{"formula": "B2 AgLa", "xc": "PET-OMATPES (a learned potential that was trained on r2SCAN), at its own relaxed structure and not DFT's", "volume [Å³/atom]": 27.8, "experiment": "volume 26.58 Å³/atom (diffraction)"}